## rhombohedral Ti₂W₃ (space group R-3m), +1% (0001) biaxial strain
r2SCAN meta-GGA results
remark: without LO-TO splitting
maximum zone-center phonon frequency (no LO-TO splitting): 273 cm⁻¹

## rhombohedral ordered GaP₀.₆Sb₀.₄ (space group R3m), +1.6% uniaxial deformation along [11-20]
r2SCAN meta-GGA results
remark: without LO-TO splitting
maximum zone-center phonon frequency (no LO-TO splitting): 363 cm⁻¹

## rhombohedral Mg₂Sc₃AlO₈ (space group R-3m)
MACE-MPA-0 (machine-learned potential) results
remark: without LO-TO splitting
maximum zone-center phonon frequency (no LO-TO splitting): 621 cm⁻¹

## monoclinic Sc₂MoAl₂Ga (space group C2/m), applied [010]–[100] shear of +1.8%
HSE06 hybrid DFT results
remark: without LO-TO splitting
maximum zone-center phonon frequency (no LO-TO splitting): 428 cm⁻¹

## monoclinic ordered ZnS₀.₂₅Se₀.₅Te₀.₂₅ (space group C2/m)
PET-OMAD-S (machine-learned potential) results
remark: without LO-TO splitting
maximum zone-center phonon frequency (no LO-TO splitting): 210 cm⁻¹

## orthorhombic MnCd₃O₄ (space group Pmmm)
HSE06 hybrid DFT results
remark: not the ground state; without LO-TO splitting
maximum zone-center phonon frequency (no LO-TO splitting): 470 cm⁻¹

## rhombohedral LiY₄Zn₂Al (space group R-3m)
PET-OMAD-S (machine-learned potential) results
remark: without LO-TO splitting
maximum zone-center phonon frequency (no LO-TO splitting): 315 cm⁻¹

## PdAu4Sn (space group C2/m)
HSE06 hybrid DFT results
remark: without LO-TO splitting
maximum zone-center phonon frequency (no LO-TO splitting): 145 cm⁻¹

## BaMg4Ga2Sn (space group P4/mmm)
r2SCAN meta-GGA results
remark: without LO-TO splitting
maximum zone-center phonon frequency (no LO-TO splitting): 247 cm⁻¹

## trigonal SnPbGe₂Te₆ (space group P312), -0.5% (0001) biaxial strain
DFT-LDA results
remark: without LO-TO splitting
maximum zone-center phonon frequency (no LO-TO splitting): 269 cm⁻¹

## Y2BiO2 (space group I4/mmm), +1.5% uniaxial strain along [100]
r2SCAN meta-GGA results
remark: doubtful: the k-mesh, or the interpolation on it, may be too coarse; without LO-TO splitting
maximum zone-center phonon frequency (no LO-TO splitting): 536 cm⁻¹

## cubic lithium zinc phosphide (space group F-43m)
DFT-LDA results
remark: without LO-TO splitting
maximum zone-center phonon frequency (no LO-TO splitting): 390 cm⁻¹
observed: highest zone-centre phonon 363 cm⁻¹ (Raman scattering)

## ε1-copper germanide (space group Pmmn), +3% (010) biaxial strain
PET-OMAD-S (machine-learned potential) results
remark: without LO-TO splitting
maximum zone-center phonon frequency (no LO-TO splitting): 214 cm⁻¹

## cubic Mo₆AlGe (space group Pm-3)
HISS results
remark: without LO-TO splitting
maximum zone-center phonon frequency (no LO-TO splitting): 369 cm⁻¹

## rhombohedral CoPdNi₂ (space group R3m), +2.4% (0001) biaxial strain
DFT (PBEsol) results
remark: without LO-TO splitting
maximum zone-center phonon frequency (no LO-TO splitting): 307 cm⁻¹

## orthorhombic Fr₂CuAgTiS₄ (space group C222), -1% uniaxial deformation along [010]
DFT (PBEsol) results
remark: without LO-TO splitting
maximum zone-center phonon frequency (no LO-TO splitting): 421 cm⁻¹

## trigonal Be₃Hg₂ZnTe₆ (space group P3m1)
DFT (PBEsol) results
remark: without LO-TO splitting
maximum zone-center phonon frequency (no LO-TO splitting): 484 cm⁻¹

## CoAsTe (space group Pmn21)
r2SCAN meta-GGA results
remark: without LO-TO splitting
maximum zone-center phonon frequency (no LO-TO splitting): 281 cm⁻¹

## monoclinic IrAg₂Co₃ (space group P2/m)
DFT (PBEsol) results
remark: without LO-TO splitting
maximum zone-center phonon frequency (no LO-TO splitting): 255 cm⁻¹

## rhombohedral In₃Te₄ (space group R-3m), -1.5% uniaxial deformation along [1-100]
r2SCAN+D3(BJ) results
remark: without LO-TO splitting
maximum zone-center phonon frequency (no LO-TO splitting): 161 cm⁻¹

## monoclinic Sr₄GeTeI₂ (space group P2/m), uniaxial ε_[100] = +3%, ε⊥ = 0
r2SCAN meta-GGA results
remark: without LO-TO splitting
maximum zone-center phonon frequency (no LO-TO splitting): 161 cm⁻¹

## YNbSe4 (space group C2/c), +1% biaxial strain in the (010) plane
DFT (PBEsol) results
remark: without LO-TO splitting
maximum zone-center phonon frequency (no LO-TO splitting): 272 cm⁻¹

## monoclinic Na₂LaBiTeS₃ (space group Pm), +0.5% uniaxial deformation along [001]
DFT (PBEsol) results
remark: without LO-TO splitting
maximum zone-center phonon frequency (no LO-TO splitting): 243 cm⁻¹

## tetragonal SnAuAgIn (space group I-4m2)
MACE-MPA-0 (machine-learned potential) results
remark: without LO-TO splitting
maximum zone-center phonon frequency (no LO-TO splitting): 115 cm⁻¹